Calculated properties

Q: What does rev-vdW-DF2 give for monoclinic Ge2MnSe4 in C2/m (spiral magnetic structure, 120° turn angle)?
A: The largest local spin magnetic moment μ_spin is 2.890 μ_B.

Q: What does GGA-PBEsol give for orthorhombic Ca-Mg-La-Pt compound CaMg3La2Pt4 in C222?
A: The volume per atom is 21.6 Å³ per atom.

Task: estimate the r²SCAN result for orthorhombic rubidium silver phosphide (Rb2AgP) in Cmcm.
Answer: calculated band-gap energy 1.42 eV

Q: What does mBJ give for monoclinic B6As5Sb in Pm (remark: doubtful)?
A: The effective mass of electrons is 0.31 m₀.

Q: What does r²SCAN give for cubic bismuth ruthenium oxide (BiRuO3) in Pm-3m?
A: The cell length a is 3.957 Å, the crystallographic density D_x is 9.599 g/cm^3 and the mean nearest-neighbour (NN) spacing is 2.142 Å.

Task: estimate the MACE-MPA-0 (machine-learned potential) result for orthorhombic Ca3AlNSb2 in Immm.
Answer: E_form -0.89 eV atom⁻¹

Task: estimate the DD-RSH-CAM result for orthorhombic indium aluminum nitride (InAl2N3) in Amm2.
Answer: calculated lowest direct band-gap energy E_dir 3.181 eV

Q: What does SCAN give for a sheet of Sb4S3Se3 (remark: doubtful)?
A: The conduction band minimum below the vacuum level is 4.45 eV.

Q: What does r²SCAN give for rhombohedral titanium cobalt sulfide (Ti3CoS6) in R-3?
A: The crystallographic density D_x is 3.974 g/cm^3, the mean nearest-neighbour (NN) spacing is 2.354 Å, the cell length a is 5.851 Å, the c lattice constant is 16.70 Å and the ⟨d⟩ from the Co site to its 6 NNs is 2.325 Å.

Q: What does rigid-ion Morse (force field) give for tetragonal Mg2ZnGe2O7 in P-421m (remark: without LO-TO splitting)?
A: The top zone-centre optical mode is 992 1/cm.

Task: estimate the SevenNet-0 (machine-learned potential) result for tetragonal Rh-Co-Ni-Ga compound RhCo3Ni2Ga6 in I4/mmm (+3% isotropic strain within the (110) plane).
Answer: ΔE vs. the undeformed cell 6.204 meV atom⁻¹ and mean biaxial stress (tension positive) 2.838 GPa

Task: estimate the GGA-PBEsol result for tetragonal Y-Zn-Pb compound YZnPb2 in P4/nmm.
Answer: E_form -0.33 eV atom⁻¹

Q: What does r²SCAN give for cubic antiperovskite Ca3GeO?
A: The calculated band-gap energy is 0.24 eV.
When Ca3GeO (Imma) is measured, the band gap is 0.8 eV (powder, diffuse reflectance).

Task: estimate the r²SCAN result for Be2Hf in P6/mmm (+1.5% uniaxial strain along [11-20]).
Answer: average DOS within approximately ±0.2 eV of the Fermi level 0.490 states/eV per atom, mean magnitude of the group velocity on the Fermi surface 5.508 10⁵ m/s, ΔE vs. the undeformed cell 2.090 meV atom⁻¹ and uniaxial normal stress (compression negative) 3.558 GPa

Q: What does HSE give for δ-WN in P-6m2 (remark: doubtful: it includes the strain energy of another functional's geometry)?
A: The energy relative to the Pnma phase is 139.1 meV atom⁻¹.

Task: estimate the sX-LDA result for hexagonal lanthanum palladium arsenide (LaPdAs) in P-6m2.
Answer: volume per atom 21.5 Å³ per atom

Q: What does TM give for TlInSe in C2/m (+1% biaxial strain in the (001) plane)?
A: The average DOS within approximately ±0.2 eV of the Fermi level is 0.201 states/eV per atom.

Q: What does rVV10 give for triclinic C4H8N3O4As in P1?
A: The modulus of rigidity (Hill average) is 5.89 GPa, the Hill-averaged Young's modulus is 16.15 GPa and the Hill-averaged Poisson ratio is 0.371.

Q: What does HSE give for monoclinic W-Rh-Ni compound W2RhNi8 in C2/m (remark: doubtful: it includes the strain energy of another functional's geometry)?
A: The E_form is 0.07 eV atom⁻¹.

Q: What does r²SCAN give for Al8P5Sb3 in Amm2?
A: The volume per atom is 23.6 Å³ per atom.

Q: What does r²SCAN give for monoclinic Sn4Ge2S3Te3 in P2/m?
A: The volume per atom is 27.3 Å³ per atom.

Task: estimate the WC result for orthorhombic Ag-Au-In compound AgAu2In in Cmc21.
Answer: average DOS within approximately ±0.2 eV of the Fermi level 0.292 states/eV per atom

Task: estimate the SOGGA result for rhombohedral HgIn4Sb4Se in R3m.
Answer: volume per atom 33.2 Å³ per atom

Q: What does HSE give for AgYS2O8 in C2/m (on the lattice of AgInS2O8)?
A: The strong-absorption onset (α = 10 μm⁻¹) is 8.173 eV, the power reflection coefficient at 589 nm is 5.805 %, the optical constant n at 589 nm is 1.635, the absorption index k at 589 nm is 0.000, the optical constant n at 193 nm is 1.832 and the absorption index k at 193 nm is 0.024.

Task: estimate the GGA-PBEsol result for tetragonal SiO2 (silica) in I41/amd (initial symmetry I41/amd).
Answer: lowest optical-branch frequency at the BZ center (negative for an imaginary mode) -29.05 1/cm, average electronic part of the relative permittivity 1.890, orientationally averaged refractive index in the long-wavelength limit 1.375 and n_e − n_o -0.003
In experiments on SiO2 (amorphous, fused quartz), the refractive index is 1.46 (visible). In experiments on SiO2 (phase not stated), the size of the birefringence is 0.009. In experiments on SiO2 (α-quartz, P3121), the electronic permittivity is 2.4.

Q: What does AFQMC give for rhombohedral sodium aluminum sulfide (NaAlS2) in R-3m?
A: The cohesive energy is 3.825 eV atom⁻¹.

Task: estimate the PET-OMat-S (machine-learned potential) result for beta-TaNO in P21/c (+2.25% shear strain between [001] and [010]).
Answer: ΔE vs. the undeformed cell 1.850 meV atom⁻¹ and shear stress component 2.375 GPa

Q: What does GGA-PBEsol give for trigonal In3BN2P2 in P3m1 (external pressure of 1.5 GPa)?
A: The volume per atom is 16.5 Å³ per atom.

Task: estimate the HSE06+BSE result for tetragonal MgTe (magnesium telluride) in P42/mnm.
Answer: power reflection coefficient at 589 nm 21.50 % and optical constant n at 589 nm 2.729

Q: What does SOGGA give for tetragonal titanium tungsten nitride (Ti2W2N3) in I4/mmm?
A: The average DOS within approximately ±0.2 eV of the Fermi level is 0.344 states/eV per atom.

Task: estimate the optPBE-vdW result for monoclinic barium strontium copper oxide (Ba3SrCu4O8) in Cm (+3% isotropic strain within the (010) plane) (remark: doubtful).
Answer: ΔE vs. the undeformed cell 13.41 meV atom⁻¹

Task: estimate the LDA result for trigonal H2Ca2O3 in P-3m1 (uniaxial [11-20] strain of +1.6%).
Answer: effective mass of electrons 0.49 m₀